At the MACE-MPA-0 (machine-learned potential) level, Li2NbAsO6 (space group R3) shows a bulk modulus B of 74 GPa.
According to SevenNet-l3i5 (machine-learned potential), HfWRu2 (space group Pmmm) has a bulk modulus B of 207 GPa.
According to PET-OMat-S (machine-learned potential), Ca3VO4 (space group Pm-3m) has a bulk modulus B of 113 GPa.
According to r2SCAN, SrAl<sub>2</sub> (space group Fd-3m) (fixed BaAl<sub>2</sub> cell) has a bulk modulus B of 35 GPa.
In experiments on K (Im-3m), the bulk modulus is 3.2 GPa (experimental value quoted from Kittel's table). At the LDA level, K (space group Im-3m) shows a bulk modulus B of 4 GPa.
According to PBE, AgBF4 (space group Cmcm) has a bulk modulus B of 25 GPa.
At the PBEsol level, ordered In<sub>0.5</sub>Ga<sub>0.5</sub>P (space group P-4m2) (fixed InGaAs<sub>2</sub> cell) (remark: doubtful) shows a bulk modulus B of 39 GPa.
According to PBEsol, Cu3Au-type NiPt<sub>3</sub> has a bulk modulus B of 271 GPa.
At the PET-OMat-S (machine-learned potential) level, Fe3Au (space group Pm-3m) shows a bulk modulus B of 128 GPa.
According to SevenNet-l3i5 (machine-learned potential), ordered Rb<sub>3</sub>In<sub>0.5</sub>Al<sub>0.5</sub>O<sub>3</sub> (space group Cm) has a bulk modulus B of 32 GPa.
According to PBE, Sc<sub>2</sub>LaAlO<sub>6</sub> (space group R3) has a bulk modulus B of 154 GPa.
At the PET-OMat-S (machine-learned potential) level, Co<sub>2</sub>NiGe<sub>6</sub> (space group P-3m1) shows a bulk modulus B of 126 GPa.
At the PBE level, ordered NbVW<sub>0.5</sub>Mo<sub>0.5</sub> (space group C2/m) shows a bulk modulus B of 211 GPa.
At the PBEsol level, Zr<sub>4</sub>CoIr<sub>3</sub>Sb<sub>4</sub> (space group P-43m) shows a bulk modulus B of 160 GPa.
At the rVV10 level, Ge<sub>3</sub>BrI<sub>5</sub> (space group P3m1) shows a bulk modulus B of 20 GPa.
At the PET-OMat-S (machine-learned potential) level, MoCrC<sub>2</sub> (space group P6<sub>3</sub>/mmc) shows a bulk modulus B of 349 GPa.
Experiment gives LaAs (Fm-3m) a bulk modulus of 92 GPa. At the PBE+D3 level, LaAs (space group F-43m) shows a bulk modulus B of 43 GPa.
At the PBEsol level, ordered Mg<sub>0.5</sub>Zn<sub>0.5</sub>S<sub>0.75</sub>Se<sub>0.25</sub> (space group P3m1) (fixed Cd<sub>2</sub>Zn<sub>2</sub>S<sub>3</sub>Se cell) shows a bulk modulus B of 52 GPa.
Measurements on Gd2O3 (cubic C-type, Ia-3) find a bulk modulus of 134 GPa (pressure derivative fixed at 4). At the PET-OMat-S (machine-learned potential) level, A-Gd<sub>2</sub>O<sub>3</sub> shows a bulk modulus B of 137 GPa.
According to PET-OMat-S (machine-learned potential), MoCoSi (space group F-43m) has a bulk modulus B of 177 GPa.
According to MACE-MPA-0 (machine-learned potential), Sc<sub>3</sub>AlO<sub>6</sub> (space group R3) has a bulk modulus B of 178 GPa.
According to PET-OMat-S (machine-learned potential), ordered W<sub>0.5</sub>Mo<sub>1.5</sub>NiPt (space group Pmm2) has a bulk modulus B of 249 GPa.
At the PBE level, ScSi3 (space group Pm-3m) shows a bulk modulus B of 94 GPa.
Measurements on InN (wurtzite, P63mc) find a bulk modulus of 125.5 GPa (fitted with unusually high pressure derivative 12.7, angle-dispersive X-ray diffraction). At the PBE+D3(BJ) level, InN (space group P6<sub>3</sub>/mmc) shows a bulk modulus B of 155 GPa.
As measured, unstrained InSb (zincblende, F-43m) has a bulk modulus of 47 GPa. According to LDA, InSb (space group F-43m) (on the lattice of GaSb) has a bulk modulus B of 107 GPa.
At the SevenNet-0 (machine-learned potential) level, TaNbO4 (space group Cmmm) shows a bulk modulus B of 215 GPa.
According to PET-OMat-S (machine-learned potential), ordered Hf<sub>0.5</sub>Ti<sub>0.5</sub>Ge<sub>0.5</sub>Si<sub>1.5</sub> (space group C2) has a bulk modulus B of 128 GPa.
At the PBE level, WNbCN (space group P4/mmm) (fixed TiNbCN cell) shows a bulk modulus B of 355 GPa.
At the PBE+D3(BJ) level, BiSbSe<sub>3</sub> (space group R3m) shows a bulk modulus B of 41 GPa.
At the PBE+D3 level, Cu3As (space group Pm-3m) (remark: doubtful) shows a bulk modulus B of 146 GPa.
At the PBEsol level, TiMoN2 (space group P4/mmm) shows a bulk modulus B of 332 GPa.
At the PET-MAD-S 1.6 (machine-learned potential) level, K<sub>2</sub>AgI<sub>3</sub> (space group P-3m1) shows a bulk modulus B of 17 GPa.